HSE predicts that the (110) Ir2FeMg surface (Fm-3m) (6.4-Å-thick slab) (remark: doubtful: it includes the strain energy of another functional's geometry) has a surface energy per unit area of 2.38 J m-2.
GGA-PBEsol predicts that Nb5Ge (Cmmm) has a V/N of 17.0 Å3/atom.
mBEEF predicts that Lu replacing Nb (LuNb) in Nb4O5 (P42/nmc) (1/16 substitution) has a DOS near EF (about ±0.4 eV) of 0.280 states/eV per atom.
AM05 predicts that Ti replacing Nb (Ti_Nb) in VNbSb4 (Cm) (1/6 substitution) (remark: doubtful: it includes the strain energy of another functional's geometry) has a substitutional energy of -0.28 eV.
HSE predicts that the (110) Ni4ScMg3 surface (P4/mmm) (4.4-Å-thick slab) has an E_vac − EF of 3.27 eV.
When bulk Li2TeS3 (P21/c) is measured, the band gap is 1.95 eV (powder, diffuse reflectance). GGA-PBEsol gives the (010) surface of Li2TeS3 (P21/c) (11.3 Å film) a calculated band gap of 0.00 eV.
GGA-PBEsol gives the (100) CuBi2O4 surface (I4/mmm) (7.8-Å-thick slab) a surface energy per unit area of 0.67 J m-2.
rev-vdW-DF2 gives GaIn2S4 (P21/m) a V/N of 21.3 Å3/atom.
r²SCAN+D3(BJ) predicts that InSb3SeTe5 (R3m) has a length of lattice vector a of 4.223 Å and a c lattice constant of 60.59 Å.
r²SCAN+rVV10 gives SnWS3Te (Imm2) a DOS near EF (about ±0.4 eV) of 0.329 states/eV per atom.
r²SCAN predicts that Al replacing Si (AlSi) in beta-Si3N4 (1/12 substitution) (remark: doubtful: the moment doesn't fit the electron count, so bands are partly filled on this k-mesh) has a net spin magnetisation per cell of 0.777 μB and a maximum local spin moment of 0.171 μB.
GGA-PBEsol predicts that Zn6Ag5Au (Cmmm) has a V/N of 15.2 Å3/atom.